Simulation summary

| compound | symmetry | system | functional | remark | calculated bandgap energy [eV] | measured |
|---|---|---|---|---|---|---|
| ZnN6 | C2 | +2.4% biaxial strain in the (010) plane | HSE06 | - | 5.04 | - |
| In3GaSb4 | P4/mmm | - | HSE06 | - | 0.00 | - |
| Cd4 Mn1 Se4 Te1 | I-4 | - | r²SCAN+rVV10 | - | 0.89 | - |
| As1 B5 P2 Sb2 | Imm2 | - | HLE17 | - | 1.13 | - |
| Ag2 Ge1 Te3 | Cmc21 | -4.5% (100) biaxial strain, out-of-plane dimension fixed | SCAN0 | - | 1.62 | unstrained Ag2 Ge1 Te3 (phase not stated): band gap 0.25 eV (electrical) |
| BiBr3 | P21/c | - | LDA | - | 2.49 | - |
| Cs1 K1 Pd1 Si2 | P-6m2 | - | LDA | - | 0.42 | - |
| Co7 Hf1 | P-6m2 | - | HSE06 | doubtful: it relaxed to a cell whose proportions differ from the given one's by over 8% | 0.00 | - |
| Ag2 Sn5 | C2/m | - | HSE06 | - | 0.00 | - |
| Ca1 H2 | Fm-3m | initial structure: fluorite | PBE0 | - | 1.93 | - |
| GaIn2AlN4 | P4/mmm | on the lattice of ScIn2AlN4 | HSE06 | - | 0.00 | - |
| Cu2 Se4 Si1 Sr1 | I222 | - | HSE06 | - | 1.32 | - |
| HfMn2Ga5 | I4/mmm | no spin | vdW-DF-cx | - | 0.00 | - |
| Br6 Ca1 Si1 | R-3 | - | TPSS | - | 2.35 | - |
| C2 Ge3 Si1 | Imm2 | 5 GPa | r2SCAN | - | 0.00 | - |
| Ga2 Se1 Te2 | Imm2 | uniaxially strained by +2.25% along [100], zero transverse strain | WC | - | 0.93 | unstrained Ga2 Se1 Te2 (defect zincblende, vacancies without long-range order, F-43m): band gap 1.27 eV (optical transmission and reflectance) |
| Al4 Co1 Nb2 | Cm | opposite spins on successive (010) layers | r2SCAN | - | 0.00 | - |
| C9H7P3 | P-1 | +2% (001) biaxial strain, out-of-plane dimension fixed | rVV10 | - | 1.11 | - |
| pyrite-type PtN2 | - | +0.8% biaxial strain parallel to (001) | r²SCAN+D3(BJ)+SOC | - | 1.58 | - |
| Fe1 Ni2 Pd6 | Fmmm | +2.4% biaxial strain parallel to (001) | PBEsol | - | 0.00 | - |
| C2H4Sb4 | P21/c | -1% biaxial strain in the (010) plane | HSE06+D3(BJ) | - | 0.00 | - |
| In1 Pt2 | P63/mmc | -2% biaxial strain parallel to (0001) | LDA | - | 0.00 | - |
| Ir4 Li3 Mg1 Zn4 | Cm | - | WC | - | 0.00 | - |
| Al5 Ir2 Ta1 | I4/mmm | in the unit cell of TaCo2Al5 | MS-PBEl | - | 0.00 | - |
| Co2 Ga2 Yb1 | I4/mmm | -3% (001) biaxial strain, out-of-plane dimension fixed | MN12-SX | 4f levels left out | 0.00 | - |
| BaAgTeF | P4/nmm | on the lattice of EuAgTeF | PBEsol+SOC | - | 1.28 | - |
| Ga2SeS | Cm | - | vdW-DF2 | - | 1.20 | - |
| Ba4 Bi4 Ge1 Sn1 | Cm | - | HSE06 | - | 0.00 | - |
| Ag2 Cu1 Fr3 P2 | C2/m | - | DSH | - | 2.28 | - |
| Ge4 Hf1 Ni6 | P-6m2 | - | PBEsol | - | 0.00 | - |
| In1 Sb2 Sn1 | P4/mmm | -1% biaxial strain parallel to (001) | HSE06 | - | 0.00 | - |
| Co2AgNi5 | P2 | - | PBEsol+DMFT | - | 0.00 | - |